At the HSE06 level, K2EuTa5O15 (Pbam) shows a calculated smallest direct band-gap energy E_g,dir of 2.37 eV. According to HSE06, C18H22Br4Hg2S2 (P-1, no. 2) has a calculated smallest direct band-gap energy E_g,dir of 3.93 eV, a calculated SOC-corrected band gap of 3.90 eV and a calculated minimum vertical band gap in the presence of SOC of 3.92 eV. According to GW (G0W0 from r2SCAN), Bi3 Ga1 O6 (Cmc2_1, no. 36) has a calculated smallest direct band-gap energy E_g,dir of 4.10 eV, a quasiparticle weight at the valence band maximum of 0.76, a CBM quasiparticle weight Z of 0.82, a calculated SOC-corrected band gap of 3.29 eV and a calculated minimum vertical band gap in the presence of SOC of 3.45 eV. At the HSE06 level, K1 Na1 O6 Pa2 (R3, no. 146) shows a calculated smallest direct band-gap energy E_g,dir of 5.05 eV, a calculated SOC-corrected band gap of 4.37 eV and a calculated minimum vertical band gap in the presence of SOC of 4.37 eV. According to HSE06, Al1 O6 Pb1 Pu1 (P-31c, no. 163) has a calculated smallest direct band-gap energy E_g,dir of 2.19 eV. At the HSE06 level, AlWO4 (Cmmm) shows a calculated smallest direct band-gap energy E_g,dir of 1.98 eV. According to r2SCAN+U, Cl8 Np1 Rb1 Zn2 (R-3, no. 148) has a calculated smallest direct band-gap energy E_g,dir of 2.88 eV and a calculated SOC-corrected band gap of 2.83 eV. At the HSE06 level, Cs2 F8 I1 K1 (I-4m2, no. 119) shows a calculated smallest direct band-gap energy E_g,dir of 5.57 eV, a calculated SOC-corrected band gap of 4.94 eV and a calculated minimum vertical band gap in the presence of SOC of 4.94 eV. According to HSE06, Ag1 I1 Mn1 O6 (P312, no. 149) has a calculated smallest direct band-gap energy E_g,dir of 2.09 eV and a calculated SOC-corrected band gap of 1.91 eV. At the HSE06 level, Ge1 Na2 P2 (Ibam, no. 72) shows a calculated smallest direct band-gap energy E_g,dir of 1.73 eV and a calculated SOC-corrected band gap of 1.46 eV. At the r²SCAN level, Ag2 F7 Ti1 (C2/c, no. 15) shows a calculated smallest direct band-gap energy E_g,dir of 0.56 eV. Experiment gives Ge1 Mg1 O3 (Pbca) an optical gap of 5.68 eV (polycrystal, 295 K, diffuse reflectance). At the HSE06 level, Ge1 Mg1 O3 (Pbca, no. 61) shows a calculated smallest direct band-gap energy E_g,dir of 4.99 eV and a calculated SOC-corrected band gap of 4.99 eV. According to r2SCAN+rVV10, Cl6 Pt1 Rb2 (Fm-3m, no. 225) has a calculated smallest direct band-gap energy E_g,dir of 2.03 eV and a calculated SOC-corrected band gap of 1.89 eV. At the HSE06 level, HAs2PO6 (P21/c) shows a calculated smallest direct band-gap energy E_g,dir of 5.72 eV and a calculated SOC-corrected band gap of 5.43 eV. Experimentally, Ba3 Lu4 O9 (R3) has a band gap of 5.64 eV (powder, diffuse reflectance). According to HSE06, Ba3 Lu4 O9 (R32, no. 155) has a calculated smallest direct band-gap energy E_g,dir of 4.70 eV, a calculated SOC-corrected band gap of 4.67 eV and a calculated minimum vertical band gap in the presence of SOC of 4.67 eV. According to r2SCAN+rVV10, As2 Cd1 Cs1 In1 (C2/m, no. 12) has a calculated smallest direct band-gap energy E_g,dir of 0.62 eV.